First-principles data

* Ag2UO4 in Cmmm: GGA-PBEsol CBM effective mass 4.65 mₑ
* Au2Ag2SnBi in Cmcm: PBEsol+D3(BJ) electronic density of states near the Fermi level (within about 0.4 eV) 0.356 states/eV per atom
* LiAcFeH6 in P3m1: PET-OMat-S (machine-learned potential) min. optical phonon freq. at Γ (imag. as negative) 98.51 cm-1
* MnCo7 in Fm-3m, 9 GPa: MEAM (force field) volume 10.6 A^3/atom
* B11 TiAg in P4/nmm: HLE17 (remark: doubtful) Fermi-surface average of vF 2.636 10⁵ m/s
* Hf3Ni4 in I4/mmm: r²SCAN electronic density of states near the Fermi level (within about 0.2 eV) 0.886 states/eV per atom
* Ni5CuAl4 in P4/mmm: r²SCAN electronic density of states near the Fermi level (within about 0.2 eV) 0.443 states/eV per atom
* Mg2NbN3 in C2/c: revM06 theoretical band gap 4.13 eV
* Tl2MgBr2Cl2 in I4/mmm: r2SCAN+SOC E_form -1.47 eV atom⁻¹
* Ba3Cu6SiGe2 in C2/m, +2.25% (001) biaxial strain: optB88-vdW theoretical band gap 0.00 eV
* K7Li5Sb4O16 in P2: SevenNet-0 (machine-learned potential) E_form -1.64 eV atom⁻¹
* AuIn2 in Fm-3m, +1.5% biaxial strain in the (110) plane: HSE volume 24.1 A^3/atom [measured: unstrained AuIn2 (Fm-3m): volume 22.91 Å³/atom (diffraction)]